tetragonal K₃TaNb₂O₉ (space group P4mm), +3% uniaxial deformation along [110], cell otherwise fixed / MACE-MPA-0 (machine-learned potential) / energy relative to the unstrained cell: 10.33 meV/atom / uniaxial stress, positive in tension: 8.008 GPa
monoclinic CuGa₂Al₃O₈ (space group Cm), applied [001]–[010] shear of +3.38% / DFT (PBEsol) (remark: doubtful: the gap is so narrow that the bands may be crossed or inverted) / computed band gap: 0.09 eV
monoclinic ordered Sn₀.₂₅Ge₀.₇₅O₂ (space group C2/m) / HSE06@PBE / computed band gap: 3.41 eV
InNaO (space group P4/mmm), +2.4% biaxial strain in the (001) plane / PET-OMAD-S (machine-learned potential) / energy relative to the unstrained cell: 5.317 meV/atom / mean in-plane stress, positive in tension: 1.992 GPa
orthorhombic Ag₂MnTlF₇ (space group Imma) / PBE+U / computed gap between filled and empty bands at the mesh's k-points, which can be wider than the band gap (0 if under 0.1 eV): 0.33 eV
hexagonal MnFeAs (space group P6̄2m) / AM05 / net moment: 1.47 μB per atom
ZnLa4HgSe8 (space group I-4), +2% biaxial strain in the (001) plane, other dimensions held / DFT (PBE) / mean electron mass: 0.41 electron masses
bcc elemental iron (space group Im3̄m), +3% (001) biaxial strain / revTPSS / density of states within about 0.2 eV of the Fermi level: 0.966 states/eV per atom / mean Fermi velocity: 3.852 10⁵ m/s / spin polarisation near the Fermi level: 38.63 % / largest spin moment on one atom: 2.214 μB / energy relative to the unstrained cell: 18.64 meV/atom / mean in-plane stress, positive in tension: 8.784 GPa [lab value: unstrained Fe (Im-3m): ordered moment = 2.2 μB (for Fe, neutron scattering)]